Computed values

| Compound | Symmetry | lab value | Functional | Bulk modulus [GPa] |
|---|---|---|---|---|
| B4BaNi2Ru2 | P-4 | - | GGA-PBE | 171 |
| Ca4GdMg4 | I4/mmm | - | GGA-PBE | 26 |
| AuCs3Ge3Pb | P21/m | - | r²SCAN+rVV10 | 19 |
| Hf2ReTc3 | R-3m | - | r²SCAN | 246 |
| Ge2H6KNa | Cm | - | r²SCAN | 12 |
| perovskite potassium nickel trifluoride | Pm-3m | bulk modulus 85 GPa (from the measured elastic constants of Rousseau et al. 1974) | r²SCAN+U | 86 |
| FeSbO4 | P2/c | - | r²SCAN+U | 199 |
| NiScSi2Zr | C2/m | - | r²SCAN | 145 |